Simulation summary

[HSE06] KLi3TiO4 in P-1: calculated min. direct gap = 6.52 eV
[r²SCAN+DMFT at 600 K with a fixed double counting] HoFe₄Ge₂ in P4₂/mnm: relative change in ρ at one-tenth of the assumed scattering rate = 6 %, κe(600 K) from paramagnetic DMFT = 8.7 W m-1 K-1
[harmonic phonons (r²SCAN, with PBEsol+U's Born charges)] Cu₂NiSnO₄ in P2/m: zero-point energy (ZPE) calculated with r2SCAN = 61.8 meV atom⁻¹, highest lattice vibrational frequency from the r2SCAN meta-GGA = 737 cm⁻¹, minimum r2SCAN phonon frequency at cell-doubling zone-boundary points (negative if imaginary) = 44 cm⁻¹, ratio of the frequencies just above and just below the lowest phonon gap in r2SCAN (1 for a gapless spectrum) = 1.08, volumetric heat capacity at 298 K in the harmonic approximation (r2SCAN) = 2.68 MJ/(m³·K)
[r2SCAN] Ca₄LaTe₅ in I4/m: crystal density = 4.75 g cm⁻³, energy relative to the most stable decomposition products = 33 meV atom⁻¹, cohesive energy per atom = 4.24 eV per atom, N(EF) = 0.31 per eV per atom
[r2SCAN] SnV₄O₁₂ in C2: average volume per atom = 14.7 A^3/atom
[r²SCAN+rVV10] CaSc₂Te₄ in P2/m: magnetic moment per atom = 0.00 Bohr magnetons per atom
[r²SCAN+U] LaMnGaO5 in Pbam: magnetic moment per atom = 0.00 Bohr magnetons per atom
[Meep, on r²SCAN+U with the gap of HSE06] bismuth chromite in Pnma, gap: HSE06, wavelength: 193, period: 100, width: 30, height: 225: wire-grid PER at 193 nm = 45.5 dB, transmission of the wire grid at 193 nm = 12 %
[r2SCAN] hafnon (hafnium silicate): average volume per atom = 10.8 A^3/atom [experiment: volume = 10.73 Å³/atom (diffraction)]
[r²SCAN+U] Gd3CuO6 in Cmmm: incompressibility = 150 GPa
[r2SCAN] strontium gallate in Pnma: lattice contribution to the thermal conductivity at 600 K, maximized over direction (Boltzmann equation, r2SCAN functional) = 3.85 W m-1 K-1
[rev-vdW-DF2] ilmenite-type lithium niobate: ΔEf = -2.70 eV per atom [experiment: LiNbO3 (rhombohedral, R3c): formation enthalpy = -1342 kJ/mol (powder, 298 K, oxide melt solution calorimetry with thermochemical cycle)]
[phonons alone in r²SCAN, at 300 K] NiRh₂Ga₃ in P4/mmm: electron λ_mfp (300 K, r2SCAN) = 9.1 nm
[r²SCAN+rVV10] Si2Te in Cmcm: magnetic moment per atom = 0.00 Bohr magnetons per atom
[Boltzmann equation in the hybrid HSE06] copper chromite in I4₁/amd, temperature: 300: average phonon linewidth as a percentage of frequency at 300 K from a BTE calculation at the HSE06 level = 2.20 %
[r2SCAN] Bi₃Te₂S₂ in C2/m: ΔEf = -0.21 eV per atom
[r2SCAN] Sr₂Ga₂GeO₇ in P2₁: crystal density = 4.74 g cm⁻³, energy relative to the most stable decomposition products = -31 meV atom⁻¹, cohesive energy per atom = 5.27 eV per atom
[HSE06] CuCdGaS₃ in C222₁: calculated Eg = 1.89 eV
[phonons at Γ and the response to a field (r²SCAN+rVV10)] BeAl₂SiN₄ in I4̄2m: low-frequency dielectric constant used as input to AMSET = 8.5, effective polar-optical-phonon (POP) energy = 115 meV
[r²SCAN+U] pyrophanite (manganese titanate): magnetic moment per atom = 0.00 Bohr magnetons per atom
[r2SCAN] Zr₆PtBi₂(112̄1) in P6̄2m: surface energy per unit area = 1.49 J m-2
[r2SCAN] Ca3Sc2Ge3O12 in Ia-3d: incompressibility = 131 GPa
[r²SCAN with independent particles and HSE06's gap] lithium cadmium borate in P1̄, gap: HSE06, wavelength: 589, thickness: 500: spread of the absorption onset energy E_onset between polarisations = 0.54 eV, abs. coeff. (589 nm) = 0.00 per μm, theoretical maximum solar cell efficiency for a film 500 nm thick = 0.0 %, high-frequency dielectric constant ε∞ in the independent-particle approximation = 2.99, reciprocal dispersive power = 47.0
[r²SCAN with independent particles and HSE06's gap, at 589 nm] LaSc(BO₃)₂ in R3̄: Δn at 589 nm (for hν < direct Eg) = 0.059, n at 589 nm (for ħω < direct Eg) = 1.82